DFT results

Q: What does MACE-MPA-0 (machine-learned potential) give for In3Mg (Pm-3m)?
A: The cell volume per atom is 25.1 Å^3/atom.

Q: What does PET-MAD-S 1.6 (machine-learned potential) give for orthorhombic calcium titanate (uniaxially strained by +1% along [001])?
A: The energy difference ΔE with respect to the unstrained lattice is 0.885 meV/atom and the uniaxial normal stress (compression negative) is 2.506 GPa.

Q: What does PET-OMat-S (machine-learned potential) give for CCa2Hg2Te (P-6)?
A: The lowest ω_opt(Γ) (< 0 if imaginary) is -107.4 cm⁻¹.

Q: What does PBEsol give for Mn3Sn (P63/mmc) (+1% biaxial strain in the (0001) plane) (remark: doubtful)?
A: The average DOS within approximately ±0.2 eV of the Fermi level is 0.980 states/eV per atom and the electron spin polarization in an energy window around EF is 12.55 %.

Q: What does PET-OMat-S (machine-learned potential) give for As3In4Sb (Amm2) (-3% (001) biaxial strain)?
A: The energy difference ΔE with respect to the unstrained lattice is 11.37 meV/atom and the ⟨σ∥⟩ (tension positive) is -1.988 GPa.

Experiment gives GaN (F-43m) a highest zone-centre phonon of 552 cm⁻¹.
Task: estimate the PBE+D2 result for rock-salt gallium nitride (remark: without LO-TO splitting).
Answer: highest phonon wavenumber at q = 0 (without LO–TO splitting) 234 cm⁻¹

Q: What does RPBE give for Au2GePbSe4 (I-4)?
A: The cell volume per atom is 31.5 Å^3/atom.

Task: estimate the optB86b-vdW result for Co4VZrSi4 (C2/m) (on the lattice of Co4HfZrSi4).
Answer: total magnetic moment per atom 0.09 μ_B/atom